DFT results

GaAlN2 (No. 156) (ε_biax = +2% in the (11-20) plane, all other strains zero) was studied in HSE06@PBE, where its calculated VBM–CBM gap equals 3.78 eV. Within HSEsol, Sc2InN3 (No. 164) is found to have a calculated VBM–CBM gap of 1.79 eV. Within WC, PtPd2 (No. 69) is found to have a calculated VBM–CBM gap of 0.00 eV. Within HSE, W3MoS8 (No. 187) (+1% strain along [1-100], no Poisson relaxation) is found to have a calculated VBM–CBM gap of 1.37 eV. When Mo0.25W0.75S2 (alloy, P63/mmc) is measured, the band gap is 2.27 eV (1 layer, 300 K, scanning tunnelling spectroscopy). Na2KAlF6 (No. 225) was studied in HSE06@PBE, where its calculated VBM–CBM gap equals 7.50 eV. Within GFN1-xTB (tight binding), Ge9C (No. 8) (ε_biax = +3% in the (010) plane, all other strains zero) is found to have a calculated VBM–CBM gap of 0.00 eV. Within HSEsol, a 2D form of P2Se3 is found to have a calculated VBM–CBM gap of 2.62 eV. argutite (GeO2) (under biaxial strain of -2% in the (001) plane) was studied in GGA-PBE, where its calculated VBM–CBM gap equals 1.37 eV. Experimentally, unstrained GeO2 (rutile, P42/mnm) has a band gap of 4.68 eV. Within GGA-PBEsol, BaMnSb2 (No. 139) (under biaxial strain of +3% in the (001) plane) is found to have a calculated VBM–CBM gap of 0.00 eV. Within HSE06@PBE, Ca2PF (No. 166) is found to have a calculated VBM–CBM gap of 1.81 eV. NaMnAs (No. 129) was studied in GGA-PBEsol, where its calculated VBM–CBM gap equals 0.24 eV. Within GGA-PBE, BaCaZr2O6 (P4/mmm) is found to have a calculated VBM–CBM gap of 3.24 eV.